HSE gives YAu [#63] (fixed YPd cell) (remark: without LO-TO splitting) a top optical phonon of 186 cm⁻¹.
SevenNet-0 (machine-learned potential) predicts that CoIr3Sb4Se4 [#146] (remark: without LO-TO splitting) has a top optical phonon of 185 cm⁻¹.
HSE gives HfTiInAl [P4mm] (remark: without LO-TO splitting) a top optical phonon of 309 cm⁻¹.
GGA-PBEsol gives SrCu2S2 [#164] (remark: without LO-TO splitting) a top optical phonon of 309 cm⁻¹.
GGA-PBEsol predicts that RuCu8 [#139] (P = 12 GPa) (remark: without LO-TO splitting) has a top optical phonon of 272 cm⁻¹.
GGA-PBEsol predicts that ordered In0.4Ga0.2Al0.4N [#160] (uniaxially strained by +2% along [1-100]) (remark: without LO-TO splitting) has a top optical phonon of 804 cm⁻¹.
N12 gives ordered LiBeP0.5As0.5 [#187] (remark: without LO-TO splitting) a top optical phonon of 675 cm⁻¹.
r2SCAN+D3(BJ) predicts that Sb2S3 [#14] ((010) plane strained biaxially by -1.6%) (remark: without LO-TO splitting) has a top optical phonon of 352 cm⁻¹.
GGA-PBEsol predicts that wurtzite AlAs [P63mc] (at 3 GPa) (remark: without LO-TO splitting) has a top optical phonon of 374 cm⁻¹. Experimentally, AlAs (zinc blende, F-43m) at ambient pressure has a highest zone-centre phonon of 363 cm⁻¹ (Raman).
r²SCAN gives Ga2B3As3Sb2 [#44] (P = 16 GPa) (remark: without LO-TO splitting) a top optical phonon of 689 cm⁻¹.
GGA-PBEsol predicts that PtNi [#166] (remark: without LO-TO splitting) has a top optical phonon of 261 cm⁻¹.
MACE-MPA-0 (machine-learned potential) predicts that ZrWNb2N4 [#156] (remark: without LO-TO splitting) has a top optical phonon of 578 cm⁻¹.
r²SCAN predicts that CaCu4In [#216] (uniaxially strained by -1.5% along [001]) (remark: without LO-TO splitting) has a top optical phonon of 252 cm⁻¹.
r²SCAN gives ZrTi2Ni3Si3 [#156] ((0001) plane strained biaxially by -1.5%) (remark: without LO-TO splitting) a top optical phonon of 359 cm⁻¹.
LDA predicts that ZnSbP [#24] (fixed ZnAsP cell) (remark: without LO-TO splitting) has a top optical phonon of 396 cm⁻¹.
rev-vdW-DF2 predicts that SnSTe [#12] ((100) plane strained biaxially by +1.6%) (remark: without LO-TO splitting) has a top optical phonon of 251 cm⁻¹.
GGA-PBEsol gives ordered Ga0.625Al0.375P [#156] (remark: without LO-TO splitting) a top optical phonon of 468 cm⁻¹.
PBEsol0 predicts that CrSbF6 [#148] (remark: without LO-TO splitting) has a top optical phonon of 607 cm⁻¹.
r²SCAN predicts that ordered Cd0.25Hg0.75S [#121] (remark: without LO-TO splitting) has a top optical phonon of 278 cm⁻¹.
r²SCAN predicts that HfTi2O [Cmmm] (remark: without LO-TO splitting) has a top optical phonon of 543 cm⁻¹.
r2SCAN+rVV10 predicts that ordered InAsS0.5Te2.5 [#160] (fixed Bi2As2STe5 cell) (remark: without LO-TO splitting) has a top optical phonon of 228 cm⁻¹.
GGA-PBEsol predicts that NaRhTe2 [#160] (remark: without LO-TO splitting) has a top optical phonon of 205 cm⁻¹.
r²SCAN predicts that Ga5SbAs4 [I-4m2] (remark: without LO-TO splitting) has a top optical phonon of 272 cm⁻¹.
GGA-PBEsol gives Y2NiMg [#123] (remark: without LO-TO splitting) a top optical phonon of 217 cm⁻¹.